Simulation summary

When BaF2 (Fm-3m) is measured, the Poisson's ratio is 0.31 (fluorite), the longitudinal speed of sound is 4.342 km/s (fluorite, 298 K, Hill average, pulse superposition), the transverse speed of sound is 2.284 km/s (fluorite, 298 K, Hill average, pulse superposition) and the Debye temperature is 282 K (from elastic constants, ultrasonic elastic constants at low temperature). PBEsol gives cubic BaF2 (Fm-3m) a Poisson's ratio (Hill average) of 0.321, a longitudinal speed of sound in a polycrystal of 4.344 km/s, a transverse speed of sound in a polycrystal of 2.231 km/s and an elastic Debye temperature of 276.3 K.

PET-OMat-S (machine-learned potential) gives orthorhombic PtSi (+1.2% shear strain between [100] and [001]) an energy relative to the unstrained cell of 0.653 meV/atom and a shear stress of 1.145 GPa.

PBE+D3(BJ) gives CdI2-type PtSe2 (+2% uniaxial strain along [0001]) (remark: without LO-TO splitting) a highest zone-center phonon of 217 cm-1.

PBE+D3(BJ) predicts that FeTaP2I2 (P-6m2) (-1.6% biaxial strain in the (0001) plane) has a density of states within about 0.2 eV of the Fermi level of 0.551 states/eV per atom, a spin polarisation near the Fermi level of -19.90 %, a largest spin moment on one atom of 1.167 μB and a mean in-plane stress, positive in tension of -2.749 GPa.

LDA gives CdSbBiS (P4/nmm) (at 3 GPa) a density of states within about 0.2 eV of the Fermi level of 0.183 states/eV per atom.

Measurements on TaGe2 (P6222) at ambient pressure find a volume of 15.79 Å³/atom (diffraction). PBEsol gives TaGe2 (I4/mmm) (at 9 GPa) a volume of 16.3 Å³/atom.

RPBE gives Mg2PBr (R3m) a theoretical band gap of 0.65 eV.

r²SCAN predicts that Ca3Ni2O5 (Cm) has a magnetic moment of 0.28 μB/atom.

PBE gives CuBi (R-3m) (on the lattice of CuIn) a density of states within about 0.2 eV of the Fermi level of 0.311 states/eV per atom and a mean Fermi velocity of 13.81 10⁵ m/s.

PBEsol predicts that Hf4S7Se (R3m) has a density of 6.250 g/cm³, a mean distance to the nearest neighbour of 2.544 Å, a lattice constant a of 7.280 Å, a lattice constant c of 17.67 Å and a mean distance from the Hf site to its 6 nearest neighbours of 2.551 Å.

r²SCAN gives GeSi3C3Sn (P3m1) a density of states within about 0.2 eV of the Fermi level of 0.157 states/eV per atom.

PBE predicts that Hf2TiNbN4 (R3m) (+1% biaxial strain in the (0001) plane) has a density of states within about 0.2 eV of the Fermi level of 0.391 states/eV per atom.